DFT results

wurtzite AlN with Sc on 8.33% of the cation sites, (0001) film at -2% biaxial strain, one quasi-random Al44Sc4N48 cell by r2SCAN meta-GGA (remark: not checked against measurements) -> a lattice parameter 3.082 angstrom, c lattice parameter 5.062 angstrom
AlN, layered hexagonal, buckling suppressed by constraint, Si dopant on 12.5% and compensating V_cation on 4.17% of cation sites, zero external stress, random alloy modelled by one Al40Si6N48 SQS by DFT-LDA (remark: not checked against measurements) -> a lattice parameter 3.251 angstrom, c lattice parameter 4.098 angstrom
vacancy-compensated Sc-doped Pca2₁ ZrO2, Sc on 6.25% of cation sites and vacancies on 1.56% of O sites, (001) layer biaxially strained by +1%, one Zr30Sc2O63 quasirandom cell, no configurational averaging by DFT (PBEsol) (remark: not checked against measurements) -> a lattice parameter 5.299 angstrom, lattice constant b 5.100 angstrom, c lattice parameter 5.049 angstrom
Al-doped rutile TiO2 with 2 Al replacing Ti and 1 O vacancy per 16 formula units, lowest arrangement found, (100) film at -1% biaxial strain, space group Cm, the ideal rutile cell's axes by r²SCAN+rVV10 (remark: not checked against measurements; the rutile cell can't hold a distortion that may lower it) -> unit cell parameter a 4.625 angstrom, lattice parameter b 4.523 angstrom, unit cell parameter c 2.911 angstrom, V per formula unit 30.44 Å³, max(abs(α − 90°), abs(β − 90°), abs(γ − 90°)) 1.1 degrees
vacancy-compensated Y-doped Pca2₁ HfO2, Y on 6.25% of cation sites and vacancies on 1.56% of O sites, (111) layer biaxially strained by -3%, one Hf30Y2O63 quasirandom cell, no configurational averaging by r2SCAN meta-GGA (remark: not checked against measurements) -> a lattice parameter 5.187 angstrom, lattice constant b 4.997 angstrom, c lattice parameter 5.056 angstrom
rock salt Al0.75Sc0.25N with compensating vacancies on 4.17% of the cation sites and compensating vacancies on 4.17% of the N sites, zero external stress, random alloy modelled by one Al34Sc12N46 SQS by DFT-LDA -> a lattice parameter 4.150 angstrom
wurtzite AlN doped with 16.7% Y on the cation sites, (0001) layer biaxially strained by +3%, one Al40Y8N48 quasirandom cell, no configurational averaging by r²SCAN+rVV10 (remark: not checked against measurements) -> a lattice parameter 3.321 angstrom, c lattice parameter 4.948 angstrom
rs-Al0.75Sc0.25N doped with 12.5 cat.% Be and compensated by V_N on 4.17% of the N sites, zero external stress, random alloy modelled by one Al30Sc12Be6N46 SQS by DFT (PBEsol) (remark: not checked against measurements) -> a lattice parameter 4.179 angstrom
rutile TiO2 with 5 Hf for Ti in 8 formula units, one quasi-random cell, stress-free, space group Imm2, the ideal rutile cell's axes a ≤ b by DFT (PBEsol) (remark: not checked against measurements) -> unit cell parameter a 4.760 angstrom, lattice parameter b 4.760 angstrom, unit cell parameter c 3.111 angstrom, V per formula unit 35.23 Å³, max(abs(α − 90°), abs(β − 90°), abs(γ − 90°)) 0.8 degrees
wurtzite Al0.75Sc0.25N doped with 16.7% In on the cation sites, zero external stress, random alloy modelled by one Al28Sc12In8N48 SQS by HSE06 hybrid DFT (remark: not checked against measurements) -> a lattice parameter 3.283 angstrom, c lattice parameter 5.152 angstrom
Pt3O4 [No. 223] by r2SCAN meta-GGA -> unit-cell parameter a 5.594 angstrom; vs experiment: a = 5.58 Å
vacancy-compensated Ca-doped Pca2₁ Hf0.5Zr0.5O2, Ca on 3.12% of cation sites and vacancies on 1.56% of O sites, zero external stress, random alloy modelled by one Zr16Hf15CaO63 SQS by r2SCAN meta-GGA (remark: not checked against measurements) -> a lattice parameter 5.269 angstrom, lattice constant b 5.056 angstrom, c lattice parameter 5.099 angstrom
zinc blende ZnO with uncompensated vacancies on 6.25% of the O sites, stress-free, Zn48O45 cell by r2SCAN meta-GGA (remark: not checked against measurements) -> a lattice parameter 4.510 angstrom
wurtzite AlN with Zn on 25% of the cation sites and Ge on 25% of the cation sites, stress-free, one quasi-random Al24Zn12Ge12N48 cell by r²SCAN+rVV10 (remark: not checked against measurements) -> a lattice parameter 3.143 angstrom, c lattice parameter 5.094 angstrom
Mo3Si [No. 223] by r2SCAN meta-GGA -> unit-cell parameter a 4.890 angstrom; vs experiment: a = 4.898 Å (A15)
wurtzite Al0.67Sc0.33N doped with 4.17% Lu on the cation sites, zero external stress, random alloy modelled by one Al30Sc16Lu2N48 SQS by DFT (PBEsol) (remark: not checked against measurements) -> a lattice parameter 3.299 angstrom, c lattice parameter 4.967 angstrom
vacancy-compensated Mg-doped Pca2₁ HfO2, Mg on 3.12% of cation sites and vacancies on 1.56% of O sites, (111) layer biaxially strained by +1%, one Hf31MgO63 quasirandom cell, no configurational averaging by r²SCAN+rVV10 (remark: not checked against measurements) -> a lattice parameter 5.249 angstrom, lattice constant b 5.040 angstrom, c lattice parameter 5.068 angstrom
perovskite SrHfO3 with 1 Sc for Hf and 1 F for O in 8 formula units, lowest arrangement found, stress-free, space group P1, pseudocubic axes a ≤ b ≤ c by DFT (PBEsol) (remark: not checked against measurements) -> unit cell parameter a 4.071 angstrom, lattice parameter b 4.071 angstrom, unit cell parameter c 4.072 angstrom, V per formula unit 67.47 Å³, ⟨B–X–B⟩ angle (B = octahedral cation, X = bridging anion) 156.2 degrees, max(abs(α − 90°), abs(β − 90°), abs(γ − 90°)) 0.4 degrees
cubic zinc-blende Ga0.75Sc0.25N with 12.5% of the cations substituted by Gd, zero external stress, random alloy modelled by one Ga30Sc12Gd6N48 SQS by r2SCAN meta-GGA (remark: not checked against measurements) -> a lattice parameter 4.694 angstrom
Ca/F co-substituted rutile TiO2 (1 Ti-site Ca and 2 O-site F per 16 f.u.), stress-free P1 cell, most stable atomic arrangement found, axes from the ideal rutile unit cell (a ≤ b) by r²SCAN+rVV10 (remark: not checked against measurements; the rutile cell can't hold a distortion that may lower it) -> unit cell parameter a 4.615 angstrom, lattice parameter b 4.620 angstrom, unit cell parameter c 2.991 angstrom, V per formula unit 31.89 Å³, max(abs(α − 90°), abs(β − 90°), abs(γ − 90°)) 0.5 degrees
wurtzite GaN alloyed with Mg and Hf at 4.17% and 4.17% of the cation sites, respectively, zero external stress, random alloy modelled by one Ga44Mg2Hf2N48 SQS by HSE06 hybrid DFT (remark: not checked against measurements) -> a lattice parameter 3.209 angstrom, c lattice parameter 5.192 angstrom
cubic rock salt AlN:O (O on 6.25% of anion sites) with compensating cation vacancies on 2.08% of cation sites, variable-cell relaxation to zero stress, Al47N45O3 supercell by DFT-LDA (remark: not checked against measurements) -> a lattice parameter 4.007 angstrom
wurtzite GaN alloyed with Mg and Ti at 16.7% and 16.7% of the cation sites, respectively, (0001) layer biaxially strained by -2%, one Ga32Mg8Ti8N48 quasirandom cell, no configurational averaging by DFT-LDA (remark: not checked against measurements) -> a lattice parameter 3.139 angstrom, c lattice parameter 5.216 angstrom
wurtzite AlN with Mg on 25% of the cation sites and V on 12.5% of the cation sites, stress-free, one quasi-random Al30Mg12V6N48 cell by DFT-LDA (remark: not checked against measurements) -> a lattice parameter 3.162 angstrom, c lattice parameter 4.977 angstrom
Al0.67Sc0.33N, layered hexagonal, buckling suppressed by constraint, B dopant on 16.7% of cation sites, in-plane lattice fixed to that of wurtzite (0001) at 0% biaxial strain, one Al24Sc16B8N48 special quasirandom structure by r2SCAN meta-GGA (remark: not checked against measurements) -> a lattice parameter 3.221 angstrom, c lattice parameter 4.762 angstrom
Li2MgTl [No. 225] by RPBE -> unit-cell parameter a 6.892 angstrom; vs experiment: a = 6.796 Å (diffraction)
wurtzite AlN alloyed with Be and Ti at 12.5% and 12.5% of the cation sites, respectively, zero external stress, random alloy modelled by one Al36Be6Ti6N48 SQS by r²SCAN+rVV10 (remark: not checked against measurements) -> a lattice parameter 3.111 angstrom, c lattice parameter 4.895 angstrom
bcc Na by RPBE -> unit-cell parameter a 4.291 angstrom; vs experiment: a = 4.291 Å (cI2)
La5Ru3Al2 [No. 199] by r2SCAN meta-GGA -> unit-cell parameter a 9.953 angstrom
wurtzite GaN doped with 8.33% Lu on the cation sites, (0001) layer biaxially strained by -3%, one Ga44Lu4N48 quasirandom cell, no configurational averaging by r²SCAN+rVV10 (remark: not checked against measurements) -> a lattice parameter 3.125 angstrom, c lattice parameter 5.304 angstrom
LiRhAl2 [No. 225] by RPBE -> unit-cell parameter a 6.078 angstrom; vs experiment: a = 5.977 Å (diffraction)
zinc blende GaN with Zn on 4.17% of the cation sites and Hf on 4.17% of the cation sites, stress-free, one quasi-random Ga44Zn2Hf2N48 cell by r²SCAN+rVV10 (remark: not checked against measurements) -> a lattice parameter 4.512 angstrom